Q: What does DFT (r2SCAN) give for orthorhombic La₄Pd₃Cu in Pmm2?
A: The atomic volume is 25.6 Å³/atom.

Task: estimate the r2SCAN+rVV10 result for hexagonal KTaMo₂Se₆ in P6̄2m.
Answer: atomic volume 25.1 Å³/atom

Task: estimate the DFT (r2SCAN) result for hexagonal NiIr₃ in P6₃/mmc.
Answer: atomic volume 13.5 Å³/atom

Q: What does DFT (r2SCAN) give for monoclinic Ti₈Nb₃SbO₂₆ in P2/m?
A: The atomic volume is 12.8 Å³/atom.

Task: estimate the DFT (r2SCAN) result for Ti₂CS MAX phase.
Answer: atomic volume 12.5 Å³/atom
Experimentally, it has a volume of 12.49 Å³/atom (diffraction).

Q: What does DFT (r2SCAN) give for orthorhombic Rb₄Tl₂PbHg₈CdS₁₆ in F222?
A: The atomic volume is 29.5 Å³/atom.

Task: estimate the DFT (r2SCAN) result for monoclinic MnFe₃Ga₂ in C2/c.
Answer: atomic volume 12.6 Å³/atom

Q: What does DFT (r2SCAN) give for triclinic CaAl₂GeO₆ in P1̄?
A: The atomic volume is 11.0 Å³/atom.

Q: What does r2SCANh give for cubic CaTa₂O₆ in Pm3̄?
A: The atomic volume is 13.0 Å³/atom.
When CaTa2O6 (Pnma) is measured, the volume is 12.41 Å³/atom (diffraction).

Task: estimate the r2SCAN+U result for orthorhombic AcRuO₃ in Pnma.
Answer: atomic volume 13.3 Å³/atom

Task: estimate the DFT (r2SCAN) result for Cu3MgCdIn3Si4S16 in P-4.
Answer: atomic volume 22.3 Å³/atom

Task: estimate the DFT (r2SCAN) result for FeB in Pccn.
Answer: atomic volume 8.3 Å³/atom
Measurements on FeB (Pnma) find a volume of 8.23 Å³/atom (300 K, diffraction).

Task: estimate the DFT (r2SCAN) result for hexagonal PdReN₂ in P6₃/mmc.
Answer: atomic volume 11.1 Å³/atom

Q: What does DFT (r2SCAN) give for TiAuAl in P63/mmc?
A: The atomic volume is 16.4 Å³/atom.

Task: estimate the DFT (r2SCAN) result for W8O23(O2) in P1.
Answer: atomic volume 13.1 Å³/atom

Task: estimate the r2SCAN+rVV10 result for monoclinic NaS₂ in P2/c.
Answer: atomic volume 24.6 Å³/atom
Experiment gives NaS2 (I-42d) a volume of 22.62 Å³/atom (diffraction).

Q: What does DFT (r2SCAN) give for monoclinic LiCu₂SbO₄ in C2/c?
A: The atomic volume is 11.8 Å³/atom.

Task: estimate the DFT (r2SCAN) result for cubic PtGaSn in F4̄3m.
Answer: atomic volume 20.0 Å³/atom

Q: What does DFT (r2SCAN) give for orthorhombic MnCo₅GeSi in Pmmn?
A: The atomic volume is 11.2 Å³/atom.

Q: What does DFT (r2SCAN) give for triclinic LiVMoO₆ in P1̄?
A: The atomic volume is 11.6 Å³/atom.

Task: estimate the r2SCANh result for monoclinic Cu₂₃ZnAs₇PoS₃₂ in Cm.
Answer: atomic volume 18.4 Å³/atom

Q: What does DFT (r2SCAN) give for rhombohedral NiPd in R3̄m?
A: The atomic volume is 13.0 Å³/atom.

Task: estimate the DFT (r2SCAN) result for MgCdBe2S4 in Pc.
Answer: atomic volume 18.6 Å³/atom

Task: estimate the r2SCAN+rVV10 result for monoclinic RaTiN₂ in P2₁/c.
Answer: atomic volume 18.5 Å³/atom

Task: estimate the HSE06+D3 result for monoclinic SiTe₂ in P2₁/c.
Answer: atomic volume 30.7 Å³/atom

Q: What does r2SCAN+rVV10 give for monoclinic Hf₁₀Ta₂Be₄HgSi₈Te₄ in P2/m?
A: The atomic volume is 19.0 Å³/atom.

Task: estimate the DFT (r2SCAN) result for hexagonal CsTh₆Al₇Ge₂Si₉ in P6̄m2.
Answer: atomic volume 22.4 Å³/atom

Q: What does DFT (PBEsol) give for hexagonal Pr₆Y₁₇Mg₄Pt₇ in P6₃mc?
A: The atomic volume is 26.9 Å³/atom.

Q: What does DFT (r2SCAN) give for Pb26CrSe27 in I4/mmm?
A: The atomic volume is 29.1 Å³/atom.

Q: What does r2SCAN+rVV10 give for hexagonal ThTe₂ in P6̄2m?
A: The atomic volume is 31.3 Å³/atom.

Q: What does r2SCAN+rVV10 give for rhombohedral U₃(BO₃)₂Cl₁₂ in R3̄?
A: The atomic volume is 26.0 Å³/atom.

Task: estimate the DFT (r2SCAN) result for Na4GaVN4 in P21212.
Answer: atomic volume 13.5 Å³/atom